- CaPtIn5 [P4/mmm], Pt-site Co (Co_Pt), 1/4 substitution: PET-OMat-S (machine-learned potential) substitution energy 1.52 eV
- NbPt6Ni2 [C2/m]: r2SCAN+rVV10 cell volume per atom 14.3 A^3/atom
- LiZn2GaS4 [I-42m], Al substituting for Zn, 1 in 8: PET-MAD-S 1.6 (machine-learned potential) substitution energy -0.15 eV
- Sc4C2F3 [P-3m1], sheet, 1 layer: rVV10 cleavage energy 0.33 J m⁻²
- Nb3V3CoRh [R3]: HSE06 cell volume per atom 14.5 A^3/atom
- Sc6ZnSe5 [C2/m], (0 1 0) surface, 11.4 Å thick film: HSE06 near-Fermi-level density of states (DOS, window half-width ≈ 0.2 eV) 0.377 states/eV per atom
- TiPt2Al, (110) film, about 8 Å thick, with In for the outermost Al: HSE12s total magnetic moment per atom 0.25 μB/atom
- Ta5Ru3 [P4/mmm], Ta-site Hf (Hf_Ta) (site 3 of 3), 1/20 substitution: HSE06 substitution energy -0.65 eV
- CoMnS3 [P21/m]: PBEsol near-Fermi-level density of states (DOS, window half-width ≈ 0.2 eV) 0.453 states/eV per atom, spin polarisation near the Fermi level -21.00 %, highest spin magnetic moment among all atomic sites 2.182 μ_B
- Y4GaTeSe2 [P2/m], neutral antisite Ga on the Se sublattice (Ga_Se) (site 2 of 2), 32-atom simulation cell, with respect to the elemental phases: r²SCAN formation energy 2.86 eV
- niobium hemicarbide [P-3m1], Nb-site Au (Au_Nb), 1/18 substitution: optB88-vdW near-Fermi-level density of states (DOS, window half-width ≈ 0.4 eV) 0.471 states/eV per atom
- ordered Ga0.5Al0.5P [R-3m], (11-20) surface, 3.8 Å thick film: r2SCAN+rVV10 surface energy σ 0.97 J m⁻²
- HfCo2P2 [P-3m1], (10-11) surface, 13.9 Å thick film: HISS computed bandgap energy 0.00 eV
- Sr2RuH6 [Fm-3m]: PBEsol cell volume per atom 11.8 A^3/atom [experiment: volume = 12.19 Å³/atom (diffraction)]
- Lu3Ru2Ge3 [Cmcm]: PBEsol near-Fermi-level density of states (DOS, window half-width ≈ 0.4 eV) 0.470 states/eV per atom
- K2Cd3SnP4 [Cm]: PBEsol modulus of rigidity (Hill average) 22.05 GPa, Young's modulus (Voigt–Reuss–Hill average) 55.35 GPa, VRH Poisson's ratio 0.255, aggregate compressional wave velocity VP 3.940 km s⁻¹, vt (polycrystal) 2.259 km s⁻¹, Debye temperature ΘD from the average sound velocity 254.5 K
- MgPd9Cu2 [P4/mmm], neutral Cu monovacancy (V_Cu), periodic cell with 48 atoms: PBEsol near-Fermi-level density of states (DOS, window half-width ≈ 0.4 eV) 0.913 states/eV per atom
- Ag2HgGeS3Se [Cm], In substituting for Hg, 1 in 4: MS-PBEl (remark: doubtful: it includes the strain energy of another functional's geometry) substitution energy -0.31 eV
- ordered Ga0.8Al0.2As [Cm]: MACE-MPA-0 (machine-learned potential) lowest optical-branch frequency at the BZ center (negative for an imaginary mode) 71.09 cm-1
- CuCo3Ni2S8 [R3m], neutral Ni monovacancy (V_Ni) (6-fold site), periodic cell with 28 atoms: r2SCAN+rVV10 near-Fermi-level density of states (DOS, window half-width ≈ 0.4 eV) 0.541 states/eV per atom
- CrIr5RhPd [P4/mmm]: PET-OMat-S (machine-learned potential) cell volume per atom 14.1 A^3/atom
- GaAl5P3As3 [Pmm2], neutral P vacancy (site 3 of 3), 24-atom cell, from the pure elements: SCAN (remark: doubtful: it includes the strain energy of another functional's geometry) formation energy 3.88 eV
- HfWPd2Si2 [Pmn21]: HSE06 heat of formation -0.67 eV per atom
- In2TeS4 [I4/m], (1 0 0) surface, 14.5 Å thick film: r²SCAN E_vac − E_CBM 4.55 eV